Compound; Space group; System; experimental value; Theory; Atomic volume [Å³ per atom]
PtNiSi; F-43m; at 5 GPa; -; PBEsol; 13.9
Hf-Mn compound HfMn2; P6_3/mmc; (11-20) biaxial strain, ε = +1%; unstrained HfMn2 (P63/mmc): volume = 14.79 Å³/atom (diffraction); LDA; 13.2
B1 InN; -; -; InN (P63mc): volume = 15.39 Å³/atom (diffraction); PBE; 13.3
Mn2Co4GeSb; R-3m; (0001) biaxial strain, ε = -2%; -; PET-OMat-S (machine-learned potential); 12.4
Ba2ZrMnO6; P4/mmm; -; -; PET-OMat-S (machine-learned potential); 14.1
Au; Fm-3m; -; volume = 16.88 Å³/atom (293 K, diffraction); SCAN; 17.4
zinc tin oxide (ZnSn5O6); Cm; at a pressure of 10 GPa; -; MACE-MPA-0+D3(BJ) (machine-learned potential); 14.4
niobium molybdenum sulfide (NbMoS4); P-6m2; -; -; r2SCAN+rVV10; 18.8